Calculated properties

Crystal, Space group, Case, Theory, Remark, Result, expt.
Tl2RuCl2Br4, C2/m, -2.25% biaxial strain in the (010) plane, DFT-HSE06, -, maximum atom-resolved spin moment 1.615 μ_B, -
intermetallic ZrPt5Co2, I4/mmm, -, DFT-r2SCAN, -, net spin moment 0.63 Bohr magnetons per atom, -
Sc2AsTe, R-3m, -, r2SCAN+SOC, -, computed band gap 0.00 eV, -
Fe5Al4Ge, P4/mmm, -, DFT-r2SCAN, -, net spin moment 0.37 Bohr magnetons per atom, -
Mg2Hg3Zn2Se7, R3m, -, DFT-PBEsol, -, ΔEf -0.60 eV atom⁻¹, -
Ti2Fe2Ir2SnAl, P-4m2, -3% uniaxial strain parallel to [110], HISS, -, computed band gap 0.00 eV, -
Ru2BiO6, P-31m, +1% biaxial strain in the (0001) plane, DFT-r2SCAN, "doubtful: the average over energy may be far from the value at the Fermi level itself, and can even change the other way", N(E) within ~0.2 eV of EF 0.790 states/eV per atom, -
intermetallic Y6FeBi2, P-62m, -, DFT-HSE06, -, computed band gap 0.00 eV, -
intermetallic Sc4MoIr3, I4/mmm, -, DFT-PBEsol, -, calculated density 10.76 g/cc; mean nearest-neighbour (NN) spacing 2.762 Å; cell length a 4.506 Å; cell length c 12.96 Å; mean bond length between the Sc site and its 8 nearest neighbours 2.775 Å, -
SrSn3Ti4O12 (strontium tin titanium oxide), Amm2, "uniaxially strained by -1.5% along [010], zero transverse strain", DFT-r2SCAN, -, "E_strained − E_unstrained 2.217 meV per atom; σ (uniaxial, tension positive) -3.104 GPa", -
Ta3B2, P4/mbm, +0.5% uniaxial strain along [100], r2SCAN-L, -, N(E) within ~0.2 eV of EF 0.254 states/eV per atom, -
CsScZnF6 (cesium scandium zinc fluoride), P312, -, DFT-r2SCAN, -, ΔEf -3.44 eV atom⁻¹, -
C5H4N2O2, P21/m, -, r2SCAN+D3(BJ), -, cell length a 5.934 Å; cell length c 7.423 Å; calculated density 1.667 g/cc; mean nearest-neighbour (NN) spacing 1.155 Å; β (conventional cell) 111.4 deg, "a = 6.008, b = 6.352, c = 7.483 Å (single crystal, 293 K, single-crystal X-ray diffraction, on the paper's own axes)"
CH4N2S, P21/c, -, vdW-DF-C09, -, computed direct band gap 4.383 eV, -
LiI, P63/mmc, -, HSE06+D3(BJ), -, mean atomic volume 24.2 Å^3/atom, LiI (Fm-3m): volume = 27.00 Å³/atom (diffraction)
potassium cyanide, R3m, -, DFT-PBEsol, -, computed band gap 4.77 eV, -